DFT results

compound  symmetry  case  functional  remark  result  observed
SnCd2S2Se  I4mm, tetragonal  -  SCAN+rVV10  -  density of states within about 0.2 eV of the Fermi level 0.116 states/eV per atom  -
CdNbF6  Fm-3m, cubic  -  LDA  doubtful: the average over energy may be far from the value at the Fermi level itself, and can even change the other way  density of states within about 0.2 eV of the Fermi level 1.907 states/eV per atom  -
YSe  Fm-3m  on the lattice of YS  AM05  -  density of states within about 0.2 eV of the Fermi level 0.433 states/eV per atom; mean Fermi velocity 9.409 10⁵ m/s  -
Ti2MnRh2AuGa2  P-4m2, tetragonal  at the lattice parameters of Ti2MnRh2CuGa2  r2SCAN  -  density of states within about 0.2 eV of the Fermi level 0.329 states/eV per atom; shear modulus (Hill average) 86.16 GPa; Young's modulus (Hill average) 231.9 GPa; elastic constant C11 384.9 GPa; elastic constant C12 142.5 GPa; elastic constant C13 219.3 GPa  -
MnRuNi2Al4  P4/mmm  -  PBEsol+SOC  -  density of states within about 0.2 eV of the Fermi level 0.519 states/eV per atom; largest spin moment on one atom 2.232 μB; largest orbital moment on one atom, in size 0.052 μB  -
Ga4NPAs2  P3m1  at 2 GPa  HSE06  -  density of states within about 0.2 eV of the Fermi level 0.035 states/eV per atom  -
L12 Pt3Al  -  -1.6% equibiaxial strain in (110)  LDA  -  density of states within about 0.2 eV of the Fermi level 0.651 states/eV per atom; mean Fermi velocity 3.901 10⁵ m/s; energy relative to the unstrained cell 10.64 meV/atom; mean in-plane stress, positive in tension -7.423 GPa  -
La3RuPb  Pm-3m, cubic  -  r2SCAN  -  density of states within about 0.2 eV of the Fermi level 0.524 states/eV per atom; shear modulus (Hill average) 26.94 GPa; Young's modulus (Hill average) 69.35 GPa; elastic constant C11 92.26 GPa; elastic constant C12 35.31 GPa; elastic constant C44 25.97 GPa  -
AlNi2Cu5  C2/m  -  SCAN  -  density of states within about 0.2 eV of the Fermi level 0.387 states/eV per atom  -
CrRu3  Pm-3m, cubic  +2.4% uniaxial deformation along [001]  BEEF-vdW  -  density of states within about 0.2 eV of the Fermi level 1.166 states/eV per atom; mean Fermi velocity 4.095 10⁵ m/s; energy relative to the unstrained cell 5.786 meV/atom; uniaxial stress, positive in tension 5.577 GPa  -
Ni4Ru3Al  Pmmm, orthorhombic  +1.5% equibiaxial strain in (001)  r2SCAN  -  density of states within about 0.2 eV of the Fermi level 1.163 states/eV per atom; energy relative to the unstrained cell 4.723 meV/atom; mean in-plane stress, positive in tension 3.967 GPa  -
Y8Pd  P-62m, hexagonal  -2.4% equibiaxial strain in (0001)  r2SCAN  -  density of states within about 0.2 eV of the Fermi level 1.165 states/eV per atom; energy relative to the unstrained cell 8.255 meV/atom; mean in-plane stress, positive in tension -2.047 GPa  -
Co2SiGe  P21  on the lattice of Ru2SiGe  r2SCAN  -  density of states within about 0.2 eV of the Fermi level 0.554 states/eV per atom; shear modulus (Hill average) 43.90 GPa; Young's modulus (Hill average) 89.40 GPa; Poisson's ratio (Hill average) 0.018; longitudinal speed of sound in a polycrystal 3.671 km/s; transverse speed of sound in a polycrystal 2.571 km/s  -
alpha-Cr  -  +4.5% shear deformation between [001] and [110]  MS2  -  density of states within about 0.2 eV of the Fermi level 0.604 states/eV per atom; mean Fermi velocity 5.795 10⁵ m/s; energy relative to the unstrained cell 7.541 meV/atom; shear stress 5.191 GPa  -
PdPt4  C2/m, monoclinic  under 12 GPa  LDA (VWN)  -  density of states within about 0.2 eV of the Fermi level 1.778 states/eV per atom  -
SnCdTeSe  P4/mmm, tetragonal  under 2 GPa  r2SCAN  -  density of states within about 0.2 eV of the Fermi level 0.155 states/eV per atom; mean Fermi velocity 8.014 10⁵ m/s  -
UGe2  Cmmm  +1.5% biaxial strain in the (100) plane  r2SCAN  -  density of states within about 0.2 eV of the Fermi level 0.994 states/eV per atom; spin polarisation near the Fermi level 47.31 %; largest spin moment on one atom 1.932 μB  unstrained UGe2 (orthorhombic, Cmmm): ordered moment = 1.5 μB (single crystal, for U)
V2CoNiSi2  P-4m2, tetragonal  +0.5% equibiaxial strain in (001)  AM05  -  density of states within about 0.2 eV of the Fermi level 1.078 states/eV per atom; largest spin moment on one atom 0.001 μB  -
MnCoSe2  P-4m2, tetragonal  -  rVV10  doubtful  density of states within about 0.2 eV of the Fermi level 0.981 states/eV per atom; mean Fermi velocity 1.780 10⁵ m/s; spin polarisation near the Fermi level -1.66 %; shear modulus (Hill average) 19.40 GPa; Young's modulus (Hill average) 48.68 GPa; elastic constant C11 85.73 GPa  -
Zr5Cu2Al  I4/mmm, tetragonal  -  PBEsol  -  density of states within about 0.2 eV of the Fermi level 0.770 states/eV per atom  -
AgNi2VS4  P-42m, tetragonal  +2% equibiaxial strain in (001)  LDA  doubtful: the smearing may have much effect on the result  density of states within about 0.2 eV of the Fermi level 1.138 states/eV per atom; largest spin moment on one atom 0.000 μB  -
MgPdAu6  I4/mmm, tetragonal  -2.4% biaxial strain in (001), no Poisson relaxation  LDA  -  density of states within about 0.2 eV of the Fermi level 0.296 states/eV per atom  -
CsLiIrCl6  P312  -  r2SCAN  -  density of states within about 0.2 eV of the Fermi level 0.669 states/eV per atom; spin polarisation near the Fermi level -97.67 %; largest spin moment on one atom 0.584 μB  -
ScTe  P6_3/mmc, hexagonal  +1.5% biaxial strain in (10-10), no Poisson relaxation  SCAN+rVV10  -  density of states within about 0.2 eV of the Fermi level 0.608 states/eV per atom; energy relative to the unstrained cell 4.320 meV/atom; mean in-plane stress, positive in tension 2.239 GPa  -